Computed values

According to PBEsol, SnGe4C (P21) has a calculated Eg (direct) of 0.473 eV.
At the HSE06@PBE level, GaAlAs2 (P3m1) shows a calculated Eg (direct) of 1.284 eV.
According to r2SCAN, SiGe7 (Cm) ((010) plane strained biaxially by +2%) (remark: doubtful: the gap is so narrow that the bands may be crossed or inverted) has a calculated Eg (direct) of 0.019 eV.
According to r2SCAN+rVV10, rock-salt LiCl has a calculated Eg (direct) of 7.354 eV. Experimentally, LiCl (Fm-3m) has a band gap of 9.4 eV (NaCl structure).
At the HSE06@PBE level, WSSe (R3m) shows a calculated Eg (direct) of 2.360 eV. Experiment gives WSSe (alloy, P63/mmc) an optical gap of 1.77 eV (1 layer, micro-photoluminescence peak).
According to LAK, Si7Ge (P-43m) has a calculated Eg (direct) of 0.997 eV.
At the GW (G0W0 from PBE) level, Sn2GeSiO8 (Pm) ((001) plane strained biaxially by +0.5%) shows a calculated Eg (direct) of 2.735 eV.
At the PBE+SOC level, rock-salt PbTe (remark: doubtful: the gap is so narrow that the bands may be crossed or inverted) shows a calculated Eg (direct) of 0.104 eV. Experiment gives PbTe (Fm-3m) a smallest direct gap of 0.32 eV (rocksalt, 300 K, direct).
According to PBE+D4, Al2PAs (P3m1) has a calculated Eg (direct) of 1.960 eV.
At the r2SCAN+D3(BJ) level, Cd4SSeTe2 (Pm) (at 1 GPa) shows a calculated Eg (direct) of 0.612 eV.
At the LDA level, Na5Cl4Br (R-3m) ((0001) plane strained biaxially by +2.4%) shows a calculated Eg (direct) of 4.147 eV.
At the LDA level, paraelectric SbSI (under uniaxial strain of +2.4% in the [010] direction) shows a calculated Eg (direct) of 1.524 eV. Experimentally, unstrained SbSI (paraelectric, Pnma) has a smallest direct gap of 1.88 eV (along c, 298 K, E parallel to c, absorption edge).
At the HSE06@PBE level, GaAl2N3 (P-3m1) (+2.4% (0001) biaxial strain, out-of-plane dimension fixed) shows a calculated Eg (direct) of 3.508 eV. In experiments on GaAl2N3 (alloy, P63mc), the band gap is 4.87 eV (film, optical transmittance and reflectance).
According to HSE06@PBE, Ga5AlP6 (C222) (+2.4% biaxial strain in the (001) plane) has a calculated Eg (direct) of 1.998 eV.
At the mBJ level, CdZnO2 (R3m) (at p = 6 GPa) shows a calculated Eg (direct) of 1.645 eV.
At the LDA level, CuAsO2 (P3m1) (at p = 4 GPa) shows a calculated Eg (direct) of 1.680 eV.